First-principles data

CaAu2Al (P63/mmc) by r2SCAN => theoretical band-gap energy 0.00 eV
Sc4P3Se (Pm-3m) by r2SCAN => theoretical band-gap energy 0.00 eV
HgTe (P3221), +3.6% shear strain between [11-20] and [0001] by r²SCAN0 => theoretical band-gap energy 2.07 eV [measured: unstrained HgTe (F-43m): band gap 0 eV (a semimetal, at an unstated temperature)]
TaP (I41md), (001)-plane biaxial strain: +0.8% by LDA => theoretical band-gap energy 0.00 eV [measured: unstrained TaP (I41md): band gap 0 eV (metallic, no gap)]
Ca4SSe3 (Cmmm) by DD-RSH-CAM => theoretical band-gap energy 3.67 eV
SrGeN2O8 (C2/m) by HSE06 => theoretical band-gap energy 5.06 eV
Cu2HgSiSe4 (I-42m) by r²SCAN50 => theoretical band-gap energy 3.37 eV
PbO (Pnma) by r²SCANh => theoretical band-gap energy 2.63 eV [measured: PbO (tetragonal, P4/nmm): band gap 1.9 eV (indirect)]
In3GaAs2Sb2 (Pmm2) by PBEsol => theoretical band-gap energy 0.00 eV
Sc3Ag2Zn (P4/mmm) by HSE06 => theoretical band-gap energy 0.00 eV
HfO2 (Pca21), (100)-plane biaxial strain: -2% by DD-RSH-CAM => theoretical band-gap energy 7.21 eV [measured: unstrained HfO2 (phase not stated): band gap 5.6 eV]
Ga5AlPSb5 (P3m1), in the Ga5AlPAs5 lattice by HSE06 => theoretical band-gap energy 0.00 eV
Ti2W2Co2CuPt (Fmmm) by HSEsol => theoretical band-gap energy 0.00 eV
FeCo4 (R-3m), on the lattice of IrCo4 by HSE06 => theoretical band-gap energy 0.00 eV
Ru2RhNiAl4 (Pmm2), -3% strain along the [100] axis, no transverse cell relaxation by HSE06 => theoretical band-gap energy 0.00 eV
TiTa3Nb2N6 (R32) by HSE06 => theoretical band-gap energy 0.00 eV